Simulation summary

crystal; space group; case; method; result; expt.
AlGaCaS4; I-4, No. 82; -; r2SCAN, of the electrons alone, at long wavelengths; "refraction index 2.157; Δn 0.063"; -
Co2NbLuGe4; Immm, No. 71; -; r²SCAN; net magnetization 0.00 μB/atom; -
Ta2Te; P4/nmm, No. 129; -; r2SCAN+D4; volume per atom 21.8 Å³ per atom; -
Li2Sr5O5; R3m; -; r²SCAN; net magnetization 0.00 μB/atom; -
HgCuSeBr; Pmma, No. 51; -; r2SCAN+D4, averaged at 300 K; average effective mass of holes 2.13 mₑ; -
SnNaP; R3m, No. 160; -; r2SCAN+rVV10; "crystallographic density D_x 3.73 g/cm^3; energy relative to competing phases 26 meV per atom; cohesion energy 3.08 eV atom⁻¹"; -
β-MoGe2; I4/mmm; -; r²SCAN; net magnetization 0.00 μB/atom; -
BiIn; P4/nmm, No. 129; -; r2SCAN+rVV10; volume per atom 28.9 Å³ per atom; volume = 29.88 Å³/atom (diffraction)
NbTaBaO6; P-6, No. 174; -; PBEsol, Reuss's bound at 300 K; PBEsol-calculated K_Reuss at room temperature 79.8 GPa; -
Pd3K2O4; R-3m, No. 166; -; r²SCAN; heat of formation -0.88 eV atom⁻¹; -
PdAgRb3O4; Cmcm, No. 63; -; HSE06; computed E_g^dir 2.15 eV; -
W2Cs2O7; R-3m, No. 166; -; r2SCAN+rVV10; "crystallographic density D_x 4.08 g/cm^3; energy relative to competing phases 222 meV per atom; cohesion energy 5.69 eV atom⁻¹"; -
IrLi2H2; I4/mmm, No. 139; -; r²SCAN; heat of formation -0.35 eV atom⁻¹; -
YRh2B2; I4/mmm; -; r²SCAN; spin polarization of the current (negative for minority spin) 0.0 %; -
Al2GaV; P4/nmm, No. 129; -; r²SCAN; heat of formation -0.29 eV atom⁻¹; -
LuKRbF5; C2/m, No. 12; -; r2SCAN+rVV10; net magnetization 0.00 μB/atom; -
Nb2MgSi2; P4/mbm, No. 127; wavelength: 633, thickness: 10; PBEsol, from the optical spectrum; plasma frequency of the conduction electrons 3.47 eV; -
Sn3CoSr; I4mm, No. 107; -; anisotropic Eliashberg theory in PBEsol; T_c (aniso. Eliashberg) 0.0 K; -
YTe; P4/nmm; -; r²SCAN; heat of formation -1.53 eV atom⁻¹; -
KB2C4; Amm2, No. 38; -; r²SCAN; net magnetization 0.00 μB/atom; -
SnAcTlCl6; P3, No. 143; -; r2SCAN+rVV10; "crystallographic density D_x 5.18 g/cm^3; energy relative to competing phases -1 meV per atom; cohesion energy 3.95 eV atom⁻¹"; -
wurtzite LiF; -; -; GGA-PBEsol; heat of formation -2.94 eV atom⁻¹; LiF (Fm-3m): formation enthalpy = -144.7 kcal/mol (298 K)
Sr6MgCd; P4/mmm; -; r²SCAN; net magnetization 0.00 μB/atom; -
tarbuttite (Zn2PO5H); -; -; r²SCAN; net magnetization 0.00 μB/atom; -